First-principles data

Rb₂PtH₆ (110) (space group Fm3̄m, No. 225), 8.9 Å slab / DFT-r2SCAN / computed bandgap energy 4.40 eV
IrCo2NiGa4 (space group R-3m), (11-20) surface, 10.3 Å film / DFT-HSE06 / computed bandgap energy 0.00 eV
IrSi (100) (space group P2₁/c, No. 14), 16.8 Å slab / HISS / computed bandgap energy 0.00 eV
La2PdAgGe2 (space group P-6m2), (11-20) surface, 4.4 Å film / DFT-HSE06 / computed bandgap energy 0.00 eV
NbMo₄, (010) thin film, around 9 Å thick, {110} surface in the parent cubic setting / DFT-PBEsol / computed bandgap energy 0.00 eV
PdNi₅ (101̄0) (space group P6̄2m, No. 189), 15.1 Å slab / HSE12s / computed bandgap energy 0.00 eV
RhPt4Al5 (space group P4/m), (101) surface, 5.6 Å film / DFT-PBEsol / computed bandgap energy 0.00 eV
ZrVGe (001) (space group I4/mmm, No. 139), 21.6 Å slab / DFT (LDA) / computed bandgap energy 0.00 eV
KNaPdS₂ (010) (space group Cmc2₁, No. 36), 11.0 Å slab / HISS / computed bandgap energy 1.76 eV
PdNi₂Al₃ (101) (space group P4/mmm, No. 123), 13.8 Å slab / DFT-HSE06 / computed bandgap energy 0.00 eV
Ga-III (100) (space group I4/mmm, No. 139), 11.2 Å slab / OFR2 / computed bandgap energy 0.00 eV; vs experimental value: bulk Ga (Cmce): band gap = 0 eV (a metal, no gap)
HfTaSi, (100) thin film, thickness: approx. 11 Å, indexing: ordered cell, substitution: Nb for outermost Ta / DFT-PBEsol / computed bandgap energy 0.00 eV
CaAg₂In (101̄0) (space group P6₃/mmc, No. 194), 4.1 Å slab / r2SCAN+D4 / computed bandgap energy 0.00 eV
Mg₄ZnGa (110) (space group P4/mmm, No. 123), 11.5 Å slab / rMS-RPBEl / computed bandgap energy 0.00 eV
ZrIrSi (space group Pnma) / mBEEF / computed bandgap energy 0.00 eV; vs experimental value: band gap = 0 eV (C37 (Co2Si type), a metal, no gap)
ScGe2 (space group Fddd) / HISS / computed bandgap energy 0.00 eV; vs experimental value: ScGe2 (Cmcm): band gap = 0 eV (a metal, no gap)